Computed values

formula	space group	case	functional	calculated E_gap [eV]	measured
LaAg2Al2	I4/mmm	at 6 GPa	AM05	0.00	-
InAlO3	R3c	on the lattice of BiAlO3	DD-RSH-CAM	4.50	-
Ag1 Cd1 Sc1 Te3	No. 1	-	DFT-HSE06	2.03	-
As1 P1 Sc2 Se8	No. 5	-	r2SCAN+D3(BJ)	0.67	-
magnesium titanate	No. 155	-	PBEsol+U	2.28	MgTiO3 (R-3): band gap 3.7 eV (298 K)
antiperovskite Ca3SnO	-	+1.5% (110) biaxial strain	r2SCAN0	1.21	-
Ag1 Al1 Mo3 Nb3	No. 25	-	HISS	0.00	-
CdHg2ZnTe3S	Cm	-	SOGGA11-X	2.23	-
SnPbSi	P3m1	on the lattice of SnGeSi	MS2	0.00	-
Au1 Co1 In3	No. 156	at 9 gigapascals	DFT-PBEsol	0.00	-
K2PdC2	P-3m1	-	DFT-r2SCAN	1.54	optical gap 2.55 eV (at the absorption edge's inflection point, at an unstated temperature, by diffuse reflectance, on a powder)
Ba1 Bi2 O4	No. 166	-	vdW-DF3-opt1	1.20	-
Pb4 S1 Se1 Te4	No. 10	-	DFT-r2SCAN	0.00	-
magnesium tetraphosphide	No. 14	at 5 gigapascals	DFT-HSE06	1.00	-
C3 Ge1 Si4	No. 121	-	DFT-HSE06	0.85	-
magnesium germanium nitride	No. 160	-0.5% [0001] uniaxial strain	TPSS	0.25	MgGeN2 (Pna21): band gap 4.28 eV (film, optical transmittance)
Al3 Ir1 Pt2	No. 65	-	DFT-HSE06	0.00	-
PtAuAl2	Fm-3m	on the lattice of PtPdAl2	DFT-HSE06	0.00	-
BiSbSe2Te	P21/m	at 3 GPa	PBEsol+D3(BJ)	0.20	BiSbSe2Te (tetradymite solid solution, R-3m) at ambient pressure: band gap 0.3 eV (77 K, scanning tunneling spectroscopy)
Ca1 Na1 S2 Tl1	No. 12	-	DFT-PBEsol	1.77	-
Ca2AgAu	Amm2	-	HSEsol+SOC	0.00	-
Al1 In1 N4 Sc2	No. 6	+1% (010) biaxial strain	GW (G0W0 from HSE06)	3.09	-
Al1 B3 N4	No. 115	at 12 gigapascals	DD-r2SCANH	5.52	-
Ga1 Ni4 Y1	No. 65	-	optB88-vdW	0.00	-
Ba1 Co2 Ga2 Sn4 Sr1	No. 38	-	PBEsol+DMFT	0.00	-
Li1 Rh1 Se2	No. 166	-	MS0	1.19	-
Al1 Ru6 Si1	No. 123	-	DFT-PBEsol	0.00	-
C1 Pb1 Si4	No. 44	-2.4% [010] uniaxial strain	r2SCAN+SOC	0.00	-
Cs1 In2 K1 O2	No. 8	strained +3.6% in shear between [001] and [010]	HISS	1.41	-
Ge1 Se1 Sn1 Te1	No. 31	-	DFT-HSE06	0.84	-
marcasite-type iron diselenide	No. 58	at 2 gigapascals	DFT-HSE06	1.63	FeSe2 (Pnnm) at ambient pressure: band gap 0.9 eV
As4 Ca3 P2 Sr3	No. 189	-	DFT-HSE06	0.39	-